| Formula | Space group | System | Method | Remark | Result | experiment |
|---|---|---|---|---|---|---|
| InScN2 | R-3m | (10-10) surface, 3.8 Å slab | r²SCAN+D3(BJ) | - | conduction band minimum below the vacuum level 3.81 eV | - |
| HfTiO4 | P21 | neutral O vacancy (site 4 of 4), 24-atom cell | DFT-PBE | - | average displacement of first-nearest-neighbor atoms away from the defect site 0.097 Å; largest displacement magnitude among host-lattice atoms 0.208 Å | - |
| Ti6BSi2 | P-62m | - | DFT-PBEsol | - | E_f -0.71 eV per atom | - |
| Hf2SrBaO6 | I-42m | (100) surface, 5.8 Å slab | DFT-PBEsol | - | γ_surf 1.13 J/m² | - |
| Al2NP | R3m | (11-20) surface, 3.5 Å slab | hybrid DFT (HSE06) | - | conduction band minimum below the vacuum level 2.87 eV | - |
| rhombohedral TiBaO3 | R3m | -3% biaxial strain in the (0001) plane | DFT-PBEsol | - | cell parameter a 5.488 Å; lattice constant c 7.006 Å | unstrained TiBaO3 (R3m): a = 5.655, c = 6.953 Å (diffraction) |
| PbMg | R-3m | - | PET-OMat-S (machine-learned potential) | - | cell volume per atom 26.9 Å³/atom | - |
| CuLaOSe | P4/nmm | (100) surface, 6.1 Å slab | PBE+D3 | - | conduction band minimum below the vacuum level 2.28 eV | - |
| Ni2SbAs | P-6m2 | (11-20) surface, 11.3 Å slab | MACE-MPA-0 (machine-learned potential) | - | γ_surf 0.86 J/m² | - |
| AlGaIn2P4 | Cm | C_P defect (site 4 of 8), dopant: C, 6.25% | DFT-PBEsol | - | calculated largest spacing between adjacent energy levels near the Fermi level 1.030 eV; calculated energy separation between the highest filled and lowest empty states 0.000 eV | undoped Al0.25Ga0.25In0.5P (alloy, F-43m): band gap 2.25 eV (disordered alloy, at direct-indirect crossover composition) |
| AlGaIn2O6 | P-6m2 | Ga_In^{0} defect, supercell size: 30 atoms, reference: pure elements | DFT (LDA) | doubtful: it includes the strain energy of another functional's geometry | energy of formation -0.34 eV | - |
| hexagonal FeTe | P6_3/mmc | - | rVV10 | - | net spin moment 0.75 μB/atom | - |
| orthorhombic PdSe2 | Pbca | (100) surface, 15.8 Å slab | PET-MAD-S 1.6 (machine-learned potential) | - | γ_surf 0.26 J/m² | - |
| PtPdGe | P1 | Pt_Pd^{0} defect (site 1 of 3), supercell size: 27 atoms, reference: pure elements | PET-OMat-S (machine-learned potential) | - | energy of formation 0.35 eV | - |
| ZnMgO2 | P3m1 | N_O defect (site 6 of 6), substitution level 1/18 | PBE0 | doubtful: the run may have ended in a false, metastable or unconverged electronic or spin state | calculated largest spacing between adjacent energy levels near the Fermi level 2.754 eV; calculated energy separation between the highest filled and lowest empty states 0.000 eV; total magnetization of the cell 0.000 μ_B; maximum atom-resolved spin moment 0.000 μ_B | Mg0.5Zn0.5O (alloy): band gap 4.5 eV (film) |
| nisbite (NiSb2) | - | Sb_i^{0} defect, 24 atoms per supercell | DFT-PBE | - | density of states N(E) averaged over approximately EF ± 0.4 eV 0.474 states/eV per atom | - |
| Nb2AsP | Imm2 | (010) surface, 6.9 Å slab | optB88-vdW | - | work function 4.85 eV | - |
| AlInSc2N4 | P3m1 | V_N^{0} defect (next to 1 Al and 3 Sc), supercell size: 32 atoms, reference: pure elements | DFT-PBEsol | - | energy of formation 4.19 eV | - |
| AgNO2 | Imm2 | S_N defect, substitution level 1/8 | DFT (LDA) | doubtful: it includes the strain energy of another functional's geometry | substitution energy -0.82 eV | - |
| Ge2Sb2Te5 | Cm | (010) surface, 12.0 Å slab | PBE+rVV10L | doubtful: it includes the strain energy of another functional's geometry | γ_surf 0.29 J/m² | - |
| Al5Ni2 | R-3m | - | DFT-PBE | - | density of states N(E) averaged over approximately EF ± 0.2 eV 0.426 states/eV per atom | - |
| PdPtGe2 | Pmn2_1 | (010) surface, 17.4 Å slab | DFT-PBEsol | - | density of states N(E) averaged over approximately EF ± 0.2 eV 0.386 states/eV per atom | - |
| NaLi5P2 | P3m1 | (11-20) surface, 10.8 Å film | DFT-PBEsol | - | γ_surf 0.68 J/m² | - |
| Bi2AuAgBa2 | P-6m2 | (11-20) surface, 10.0 Å slab | DFT-PBE | - | γ_surf 0.53 J/m² | - |
| TaWS4 | P-6m2 | neutral W vacancy, 24-atom cell, from the pure elements | rev-vdW-DF2 | - | energy of formation 6.08 eV | - |
| MoW3Si8 | Cmmm | Fe_W defect (site 1 of 2), substitution level 1/9 | DFT-PBEsol | - | density of states N(E) averaged over approximately EF ± 0.4 eV 0.150 states/eV per atom; spin polarisation near the Fermi level 3.03 %; total magnetization of the cell 1.739 μ_B; maximum atom-resolved spin moment 1.373 μ_B | - |
| Sc2AlN3 | Immm | (010) surface, 8.9 Å film | DFT (LDA) | doubtful: it includes the strain energy of another functional's geometry | γ_surf 1.40 J/m² | - |
| β-Si3N4 | P63/m | neutral Si interstitial, 28-atom cell | DFT (r2SCAN) | - | calculated largest spacing between adjacent energy levels near the Fermi level 2.643 eV; calculated energy separation between the highest filled and lowest empty states 0.630 eV | undoped Si3N4 (amorphous): band gap 5.0 eV (stoichiometric) |
| Pt2SnS2Te4 | - | 2D form | DFT-PBEsol | - | E_f -0.27 eV per atom | - |
| Ge13Si | R3m | Ga substituting for Ge (site 12 of 13), 7.69% Ga | GFN1-xTB (tight binding) | - | calculated energy separation between the highest filled and lowest empty states 0.000 eV | - |
| SnHfSr2O6 | I4/m | (100) surface, 5.6 Å slab | RPBE | doubtful: it includes the strain energy of another functional's geometry | γ_surf 0.96 J/m² | - |
| BaMn2P2 | I4/mmm | (101) surface, 10.8 Å film | DFT (r2SCAN) | doubtful: it includes the strain energy of another functional's geometry | γ_surf 1.01 J/m² | - |